Calculated properties

At the DFT (r2SCAN) level, a (1 1 2)-oriented SrAu2Ga2 surface (P4/nmm, no. 129) shows a specific surface energy of 0.77 J/m2. According to r²SCAN+rVV10, Ta5Se2 (I4/mmm, no. 139) has a ΔEf of -0.47 eV per atom. At the DFT (r2SCAN) level, Ti3WN4 (Pm-3m, no. 221) shows an average interband ε2 from 800 to 2500 nm of 19.3, a mean absorption cross section per unit volume of a small sphere in water at wavelengths from 700 to 1350 nm of 1.18 μm² per μm³ and a mean absorption cross section per unit volume of a small sphere in water at wavelengths from 400 to 700 nm of 43.6 μm² per μm³. At the r²SCAN, on the structure from r²SCAN level, wurtzite-stannite Li2CdGeS4 shows an electronic contribution to the dielectric constant (r2SCAN) of 4.54. According to DFT (r2SCAN), LiCaSn (P-6m2) has a ΔEf of -0.64 eV per atom. At the DFT (r2SCAN) level, Zn2InGaO5 (P63/mmc, no. 194) shows a max. principal κL (300 K, BTE, r2SCAN) of 27.32 W/(m K). At the G0W0 from r²SCAN level, Cd2TeS (P-4m2) shows a fast impact-ionisation onset E_onset (electrons, G0W0) of 7.24 eV, a calculated Eg (G0W0, as used in the ionization rates) of 1.64 eV, a hole energy at the onset of rapid impact ionization from G₀W₀ of 7.5 eV and a G0W0 electron lifetime at 15 eV above the CBM of 0.63 fs. According to Boltzmann equation in PET-MAD, on a structure that the potential relaxed and DFT didn't, Ge2Se3 (R-3m, no. 166) (temperature: 300, grain: 20) has a phonon ⟨Γ/ω⟩ at room temperature (MLIP, BTE) of 2.26 %, a fractional contribution of the wave-like channel to κph at room temperature from the BTE using a machine-learning potential (MLP) of 4.07 %, a relative contribution of four-phonon processes to the scattering of heat-carrying modes at room temperature, from the Boltzmann transport equation with a machine-learned potential of 6.9 % and a MFP below which phonons contribute 50% of κ_lat at room temperature (ML potential, BTE) of 13.7 nm. According to Meep, on r²SCAN with the gap of HSE06, MgMoF6 (R-3, no. 148) has a wire-grid polarizer extinction ratio at 248 nm of -0.1 dB and a wire grid polarizer transmission (248 nm) of 99 %. According to DFT (r2SCAN), Ti2Sn3O10 (Cmmm) has a total magnetic moment per atom of 0.00 Bohr magnetons per atom. At the AMSET (on HSE06's bands) level, Ir2S3 (Pbcn, no. 60) (wavelength: 940, thickness: 600, diameter: 5, bias: 1.2, gap: G0W0, bands: hse06) shows a photodiode electron mobility μn of 201.9 cm²/(V s) and a hole mobility in the photodiode of 339.7 cm²/(V s). According to DFT (r2SCAN), PuSb (P4/mmm) (remark: the magnetic order is undecided) has a total magnetic moment per atom of 0.00 Bohr magnetons per atom. Experimentally, PuSb (Fm-3m) has a saturation moment per atom of 0.34 μB (single crystal, 5 K, SQUID magnetization). According to anisotropic Eliashberg theory in r²SCAN, CsSrHg4 (P6/mmm) has a superconducting transition temperature from anisotropic Eliashberg theory with the r2SCAN functional of 1.3 K. According to DFT (r2SCAN), gamma-Ta5Si3 has a ΔEf of -0.54 eV per atom. Measurements on Ta5Si3 (I4/mcm) find a formation enthalpy of -76 kcal/mol, or -0.412 eV/atom (298 K). According to the Boltzmann equation for a metal (on r²SCAN's electron-phonon coupling, with PBEsol's spin-orbit correction), TiTa2C2 (C2/c, no. 15) has an electron MFP at room temperature (r²SCAN, incl. SOC correction if any) of 3.5 nm, a ρph(300 K) of 51.16 μΩ·cm, a r2SCAN resistivity of a square wire of width 8 nm at room temperature, including any spin-orbit correction of 63.7 μΩ·cm, an electron Drude lifetime τD at room temperature from r2SCAN, with spin–orbit correction if any of 8.6 fs, a resistivity along the most resistive direction divided by that along the least resistive (r²SCAN, any spin-orbit correction included) of 2.93 and a ρph(300 K) along the best-conducting direction (r2SCAN, SOC-corrected where applicable) of 29.01 μΩ·cm. According to r²SCAN+U, spinel Ni2GeO4 has a magnetization allowing for noncollinear spins of 0.00 T and an energy gain of the most stable spin configuration, collinear or otherwise, over ferromagnetic alignment of 4 meV per magnetic atom. At the r²SCAN+rVV10 level, Ba3ZnO4 (R-3c, no. 167) shows a calculated density of 6.12 g/cm^3, a formation energy ΔEcp relative to the most competing phases of 29 meV atom⁻¹ and an energy of cohesion of 5.04 eV per atom. At the DFT (r2SCAN) level, Ca2B6O11 (P21/c) shows a bulk modulus K of 99 GPa. At the DFT (PBEsol) level, TiNb2C3 (C2/m, no. 12) shows a total magnetic moment per atom of 0.00 Bohr magnetons per atom. At the DFT (r2SCAN) level, BaZn3Al2 (P6/mmm) shows a bulk modulus K of 56 GPa. At the strained cells' levels (r²SCAN, without spin-orbit coupling) level, half-Heusler HfPdSn (F-43m, no. 216) shows a valence-band deformation potential of 2.1 eV. According to DFT (r2SCAN), Y2GeO5 (C2/c, no. 15) has a mean atomic volume of 14.1 Å³/atom. As measured, Y2GeO5 (C2/c) has a volume of 14.09 Å³/atom (300 K, diffraction). At the HSE06, on the structure from r²SCAN+U, of the electrons alone, at long wavelengths level, Sr3Fe3SbSi2O14 (P321, no. 150) shows an optical birefringence of 0.043 and a refractive index n of 1.824. According to r²SCAN+rVV10, a (3 3 2)-oriented Sr3N2 surface (Ia-3, no. 206) (remark: may be polar) has a specific surface energy of 0.78 J/m2. According to hybrid DFT (HSE06), YAlGeO5 (Pbam, no. 55) (temperature: 300) has a lattice thermal conductivity (LTC) along the highest-LTC direction, HSE06-BTE, 300 K of 11.33 W/(m K), an average isotopically pure lattice thermal conductivity at room temperature (BTE, HSE06) of 10.17 W/(m K), a relative weight of the four-phonon channel in the scattering of phonons that carry heat, from HSE06-based Boltzmann transport at room temperature of 3.0 %, a mean free path above which phonons carry half of the heat at room temperature (Boltzmann transport, HSE06) of 59.2 nm, a lattice thermal conductivity along the a axis at room temperature from the Boltzmann transport equation with HSE06 of 8.38 W/(m K) and a bb component of the lattice thermal conductivity tensor at room temperature (BTE with HSE06 force constants) of 10.48 W/(m K). At the r²SCAN+rVV10 with the gap of HSE06, with independent particles level, In4Te3S (P63mc, no. 186) (gap: HSE06, wavelength: 2000, height: 310) shows a largest principal refractive index at 2000 nm of 3.27. According to DFT (r2SCAN), La4Sn2O (I4/mmm) has a calculated density of 6.39 g/cm^3, a formation energy ΔEcp relative to the most competing phases of 34 meV atom⁻¹, an energy of cohesion of 5.06 eV per atom and a Fermi-level density of states of 0.47 per eV per atom. At the HSE06, on the structure from r²SCAN+U level, Fe3PaO8 (Cmmm, no. 65) shows an ε∞ of 7.34. According to isotropic Eliashberg theory in r²SCAN, Nb2BN (Cmcm, no. 63) has a superconducting transition temperature from isotropic Eliashberg theory of 3.4 K. At the DFT (r2SCAN) level, LaCoPO (P4/nmm, no. 129) shows a shear modulus of elasticity of 58 GPa and an elastic modulus of 148 GPa. At the derived from displacements and Berry phases for the dielectric response (r²SCAN+U) level, Fe3CrV4O16 (C2, no. 5) shows a lowest IR-active phonon frequency of 194 cm⁻¹. According to DFT (r2SCAN), Gd2Ni2Al (Immm, no. 71) (remark: the magnetic order is undecided) has a total magnetic moment per atom of 0.00 Bohr magnetons per atom.